Computed values

| formula | space group | case | lab value | theory | remark | result |
|---|---|---|---|---|---|---|
| Au-Ag-Sn compound AuAgSn3 | C2 | - | - | GGA-PBE | - | average DOS within approximately ±0.2 eV of the Fermi level 0.366 states/eV per atom |
| copper rhenium oxide (CuReO4) | Fd-3m | - | - | LAK | doubtful: it includes the strain energy of another functional's geometry | heat of formation -1.51 eV per atom |
| indium gallium nitride (In2GaN3) | Imm2 | - | - | GGA-PBEsol | - | cell length a 3.394 Å; lattice constant b 10.24 Å; unit cell dimension c 4.839 Å; mass per unit volume 6.744 g/cm³; avg. NN distance rNN 2.019 Å |
| Sc2SeTe2 | R3m | - | - | PBE+D3(BJ) | - | V/N 26.9 Å³/atom |
| Rh-Pt-Ni compound RhPt2Ni | P3m1 | - | - | LAK | - | average DOS within approximately ±0.2 eV of the Fermi level 0.750 states/eV per atom; mean carrier speed at the Fermi energy 4.531 10⁵ m/s; electron spin polarization in an energy window around EF -50.53 %; maximum local spin moment 1.231 μ_B |
| ordered Sc0.5Al0.5N | P3m1 | - | - | GGA-PBE | - | min. optical phonon freq. at Γ (imag. as negative) 201.7 cm-1; direction-averaged optical dielectric constant 5.878 |
| face-centered cubic Cu | - | - | volume = 11.81 Å³/atom (diffraction) | DFT-LDA | - | V/N 11.0 Å³/atom |
| NiAs-type CuSn | P63/mmc | - | - | CHGNet 0.3.0 (machine-learned potential) | without LO-TO splitting | highest-frequency Γ mode without LO–TO splitting 193 cm-1 |
| ZrW5N6 | P-31m | - | - | rev-vdW-DF2 | - | average DOS within approximately ±0.4 eV of the Fermi level 0.434 states/eV per atom |
| scandium zinc oxide (Sc2ZnO4) | Fd-3m | - | - | GGA-PBE | - | harmonic mean of the directional hole effective masses 0.961 m₀ |
| WSTe | R3m | - | - | DFT-LDA | - | calculated lowest direct bandgap 1.672 eV |
| ordered Mg0.25Zn0.75O | Cm | biaxially strained by +1.2% in the (100) plane | - | MACE-MPA-0 (machine-learned potential) | - | V/N 12.5 Å³/atom |